crystal  space group  case  measured  theory  remark  result
SnGe8C  No. 8  Vac_Ge^{0} defect (site 5 of 8), supercell of 30 atoms  -  r²SCAN  doubtful: a label or description may not fit the structure that was computed  mean outward relaxation of the nearest neighbours around the defect -0.598 Å
VMnAl2 (110) surface  No. 216  4.1-Å-thick slab  -  r²SCAN  doubtful  γ_surf 1.53 J/m²
Ca3Mg4Y2 (0001) surface  No. 164  10.2-Å-thick slab  -  r²SCAN  -  work function φ 2.62 eV
Cs2CeCl6 (111) surface  No. 225  6.1-Å-thick slab  -  HSE  -  calculated lowest direct band-gap energy E_dir 3.541 eV
Sc2Zn2O5  P-3m1  -  -  HSE  -  atomic volume 12.4 Å³ per atom
Ga4NP2Sb  P3m1  -  -  SOGGA  doubtful: it includes the strain energy of another functional's geometry  E_form -0.08 eV atom⁻¹
V5S8  No. 12  -  ordered moment 1.5 μB (for V, neutron diffraction)  GGA-PBEsol  -  electronic density of states near the Fermi level (within about 0.4 eV) 0.664 states/eV per atom; near-E_F spin polarization 18.53 %; largest on-site spin moment 1.431 μB
OsGe  No. 198  -  -  r²SCAN  -  absorption edge at α = 10 μm⁻¹ 1.055 eV; R(589 nm) 48.75 %; optical constant n at 589 nm 4.832; 589 nm extinction coefficient 1.924; optical constant n at 193 nm 2.985; 193 nm extinction coefficient 2.865
Ti2Mo2Ru (110) surface  No. 139  8.7-Å-thick slab  -  WC  -  electronic density of states near the Fermi level (within about 0.2 eV) 0.760 states/eV per atom
BiAt  C2/m  -  -  r2SCAN+D3(BJ)  -  a-axis length 15.07 Å; b lattice parameter 4.428 Å; lattice constant c 10.75 Å
Cs2GeBr6 (110) surface  No. 225  15.1-Å-thick slab  -  r²SCAN  -  CBM depth below vacuum 5.35 eV
La2YLuO6  No. 14  -  -  SCAN+rVV10  -  calculated largest gap near E_F 4.956 eV; calculated energy gap between occupied and unoccupied states 4.956 eV